Simulation summary

* Mn3IrRhSe8 (Cm, #8), external pressure of 4 GPa: HSE06 hybrid DFT (remark: not the ground state) magnetic moment 0.85 μB/atom
* Mn3N (P6_322, #182): GGA-PBEsol magnetic moment 0.64 μB/atom
* CuMnO2 (P-1, #2), +0.5% strain applied along the [100] axis: PBEsol+U magnetic moment 0.00 μB/atom
* Ag2GeTe3 (Cmc2_1, #36), ε_biax = -4.5% in the (100) plane: CHGNet 0.3.0 (machine-learned potential) (remark: doubtful: it relaxed to a cell whose proportions differ from the given one's by over 8%) E(ε) − E(0) 4.156 meV/atom, half-trace of the in-plane stress tensor (compression negative) -0.354 GPa
* V2Ti3Si4 (P2_1/c, #14): PET-OMAD-S (machine-learned potential) Hill shear modulus 95.02 GPa, Hill-averaged Young's modulus 236.4 GPa, Poisson's ratio (Voigt–Reuss–Hill average) 0.244, polycrystalline P-wave velocity 7.740 km/s, polycrystalline transverse sound velocity 4.505 km/s, ΘD (elastic) 615.9 K
* LaNiO6Br (P312), spins up-up-down: PBEsol+SOC magnetic moment 0.07 μB/atom
* Sn4Pb2S3Te3 (P2/m, #10): r2SCAN meta-GGA ρ 6.293 g/cm^3, average nearest-neighbor distance ⟨dNN⟩ 2.894 angstrom, a-axis length 7.671 angstrom, b 4.334 angstrom, cell parameter along the c axis 10.86 angstrom, cell angle beta (conventional cell) 90.32 deg
* Rh2CoNiAl4 (R-3m, #166): PET-OMat-S (machine-learned potential) (remark: doubtful: the cell is unstable against strain in DFT) bulk modulus K 175 GPa
* SrH2F4 (Fddd, #70): DD-RSH-CAM theoretical Eg^dir 14.14 eV
* RhCuPt3 (I4mm, #107): RPA@r2SCAN E_f -0.01 eV per atom
* W3CrO12 (Cm, #8): r2SCAN meta-GGA V/N 13.7 A^3/atom
* TiNi5Cu2 (I4/mmm, #139), ε_biax = +0.8% in the (001) plane: r2SCAN+rVV10 V/N 11.1 A^3/atom
* YRu3AlSn (P6_3/mmc, #194): HSE06 hybrid DFT (remark: doubtful: it includes the strain energy of another functional's geometry) relative energy E_rel (reference: P-6m2 ordering) 19.14 meV/atom
* PdCuSn4 (P4/mmm, #123), +1.5% strain applied along the [001] axis: GGA-PBEsol V/N 22.1 A^3/atom
* Hg3Be2S5 (R3m, #160), -1% strain applied along the [0001] axis: HSE06 hybrid DFT theoretical Eg^dir 1.122 eV
* PtSSe (P6_3mc, #186): DFT-LDA V/N 19.2 A^3/atom
* BaIrPb (P4/nmm, #129), external pressure of 4 GPa: GGA-PBEsol reflectance at 589 nm 48.97 %, n(589 nm) 2.822, optical constant k at λ = 589 nm 2.741, n(193 nm) 1.547, optical constant k at λ = 193 nm 2.126
* In4Al2N5As (P3m1): TPSS DOS near EF (about ±0.4 eV) 0.179 states/eV per atom
* VWMnGe (F-43m): DFT-LDA (remark: not the ground state; doubtful) DOS near EF (about ±0.2 eV) 0.853 states/eV per atom, mean Fermi velocity ⟨vF⟩ 3.076 10⁵ m/s
* GeSb4S7 (P-3m1, #164), ε_biax = +0.75% in the (0001) plane: rev-vdW-DF2 (remark: doubtful: the gap is so narrow that the bands may be inverted) directional harmonic mean hole mass ⟨1/mh*⟩⁻¹ 0.336 m_e
* C3H5N3O8 (Cmc2_1, #36), ε_biax = -1.5% in the (001) plane: r2SCAN+D3(BJ) a-axis length 13.77 angstrom, b 9.310 angstrom, cell parameter along the c axis 5.800 angstrom, ρ 1.886 g/cm^3, average nearest-neighbor distance ⟨dNN⟩ 1.178 angstrom, shortest bond length from C to its first coordination sphere 1.086 angstrom; vs measured: C3H5N3O8 (Cmc21): a = 14.046, b = 9.607, c = 5.903 Å (293 K, diffraction, on the paper's own axes)
* BaSnZrTiO6 (P4mm, #99): r2SCANh theoretical bandgap energy 2.17 eV
* In3PAsSb (Pm, #6), -2.4% strain applied along the [100] axis: GGA-PBEsol V/N 29.0 A^3/atom
* InGa5P2Sb4 (P3m1, #156): rSCAN theoretical bandgap energy 0.00 eV